DFT results

[HISS] O₃V₂(001) surface (C2/m), 12.9 Å film (remark: doubtful): electron affinity = 3.9 eV
[WC] BaCaZn (P4/mmm): density of states within about 0.4 eV of the Fermi level = 0.931 states/eV per atom
[DFT (LDA)] PTa (I4₁md), Sn-on-Ta substitution (SnTa), 1 in 18 (remark: doubtful: it includes the strain energy of another functional's geometry): substitution energy = 4.5 eV
[DFT-HSE06] chalcopyrite CdGeP₂, Si-on-P substitution (SiP), 25% Si: calculated widest gap near the Fermi level = 0.761 eV, calculated gap between filled and empty levels = 0.000 eV [lab value: undoped CdGeP2 (I-42d): band gap = 1.8 eV]
[DFT-HSE06] LiSnBr3 (Cmc21), sheet, 2 layers: calculated band gap = 3.6 eV
[DFT (LDA)] YbHg2, (11-20) film, about 10 Å thick: work function = 4.1 eV
[TASK] Ag₃CrS₄ (I4̄2m), neutral Ag monovacancy (VAg) (site 1 of 2), 32-atom cell: density of states within about 0.4 eV of the Fermi level = 0.373 states/eV per atom, spin polarisation near the Fermi level = 73.20 %, net spin moment of the cell = 2.999 μB, largest spin moment on one atom = 2.105 μB
[DFT-HSE06] double perovskite La₂O₆TiZn: lattice constant a = 5.550 Å, lattice constant b = 5.643 Å, lattice constant c = 9.630 Å [lab value: a = 7.894, b = 5.596, c = 5.58 Å (monoclinic B-site ordered perovskite P21/n, ceramic, earlier crystal structure determination, on the paper's own axes)]
[DFT-r2SCAN] ordered ZrS₁.₅Se₀.₅ (Pmn2₁): mean electron effective mass = 0.73 electron masses
[PBEsol+D3] HgZn5S3Se3 (Pmm2), neutral Se vacancy (site 2 of 3), 24-atom cell, from the pure elements (remark: doubtful: it includes the strain energy of another functional's geometry): formation energy = 3.5 eV
[DFT-r2SCAN] Ca₂IN (P6₃/mmc), neutral I monovacancy (VI), 32-atom cell: net spin moment of the cell = 0.999 μB, largest spin moment on one atom = 0.021 μB
[PBEsol+DMFT] IrCo2Al (P4/mmm), (110) surface, 7.4 Å film: calculated band gap = 0.0 eV
[DFT-HSE06] CaOSZn(112̄0) surface (P6₃mc), 9.3 Å film: electron affinity = 1.9 eV
[MACE-MPA-0 (machine-learned potential)] InSSc₂(112̄0) surface (R3̄m), 7.1 Å film: surface energy = 1.0 J/m²
[DFT-r2SCAN] NTa₂ (P3̄1m), Y-on-Ta substitution (YTa), 1 in 18: lattice constant a = 5.325 Å, lattice constant c = 4.959 Å, mean distance from the doped site to its 3 nearest neighbours = 2.282 Å, change in volume per atom = 1.907 %
[BEEF-vdW] PtSr₂Zn(010) surface (P2₁/m), 8.8 Å film: work function = 3.0 eV